Computed values

crystal, symmetry, case, experiment, functional, remark, result
CdHgZn2Se4, P-42m, -, -, vdW-DF-cx, without LO-TO splitting, highest Γ-point phonon frequency 207 1/cm
Ga4Al2P3As3, "P-4m2, tetragonal", -, -, LDA, -, calculated VBM–CBM gap 1.17 eV
Ti2V3Fe, "R-3m, rhombohedral", -, -, r2SCAN, -, minimum optical phonon frequency ω_min at the Γ point (imaginary modes negative) 159.8 1/cm
Hf2N2Se, "Immm, orthorhombic", -, -, WC, doubtful: it includes the strain energy of another functional's geometry, E − E(P-3m1) 55.95 meV/atom
Sr2PdPtSn6, "Amm2, orthorhombic", -, -, HSE06, -, average volume per atom 26.2 Å^3/atom
HfZr2BC, "C2/c, monoclinic", -, -, PBEsol, doubtful: it relaxed to a cell whose proportions differ from the given one's by over 8%, ΔHf -0.58 eV per atom
BaSrNBr, "R3m, rhombohedral", -, -, vdW-DF2, -, average electron effective mass 0.27 m_e
ordered MgSiP1.5As0.5, "C2, monoclinic", -, -, MS1, -, calculated minimum direct band gap 1.828 eV
silver (Ag), -, -1% uniaxial strain along [110], "unstrained Ag (Fm-3m): volume = 17.05 Å³/atom (293 K, diffraction)", SCC-DFTB (tight binding), -, average volume per atom 19.2 Å^3/atom
rock-salt hafnium nitride, "Fm-3m, cubic", +5.4% shear strain between [001] and [110], -, PBEsol, without LO-TO splitting, highest Γ-point phonon frequency 513 1/cm
LaYPdCu, "Amm2, orthorhombic", -, -, PBEsol, -, ΔHf -0.49 eV per atom
half-Heusler YPdSb, -, "-3.6% biaxial strain in the (001) plane, other dimensions held", -, r2SCAN, -, strain-induced change in total energy 47.25 meV/atom; average in-plane stress (σxx + σyy)/2 (tensile > 0) -9.694 GPa